ordered In0.75Al0.25P (P-4m2, tetragonal) was studied in HSE06@PBE, where its calculated VBM–CBM gap equals 1.89 eV. As measured, In0.75Al0.25P (alloy, P63mc) has a band gap of 2.05 eV (nanostructure, 300 K, cathodoluminescence).
MnFe3Ni4 (I4/mmm, tetragonal) (ε_[001] = +1%, uniaxial) was studied in DFT (PBE), where its calculated VBM–CBM gap equals 0.00 eV.
Y2GeSiO7 (Cm) (-1.5% biaxial strain in the (010) plane) was studied in LAK, where its calculated VBM–CBM gap equals 5.01 eV.
Zn2PbGeO6 (R3, rhombohedral) was studied in GW (G₀W₀@PBE) (remark: doubtful: the step to a band edge, which was taken from another method's bands, may not hold here), where its calculated VBM–CBM gap equals 1.23 eV.
Within DFT-LDA, ordered Mg0.4Zn0.6O (R3m, rhombohedral) is found to have a calculated VBM–CBM gap of 1.22 eV. As measured, Mg0.4Zn0.6O (alloy, wurtzite, P63mc) has an optical gap of 4.35 eV (film, 298 K, approximate, excitonic absorption edge, barrier layers, optical transmittance).
Within DFT (PBEsol), Ni3Al4 (C2/m) (+2% uniaxial strain along [010], other dimensions held) is found to have a calculated VBM–CBM gap of 0.00 eV.
Within HSE06@PBE, In2AlN3 (P-3m1, trigonal) (ε_[11-20] = +2.4%, uniaxial) is found to have a calculated VBM–CBM gap of 1.78 eV.
Pb2ZrTiO6 (Pmm2, orthorhombic) was studied in DFT (PBE), where its calculated VBM–CBM gap equals 2.56 eV.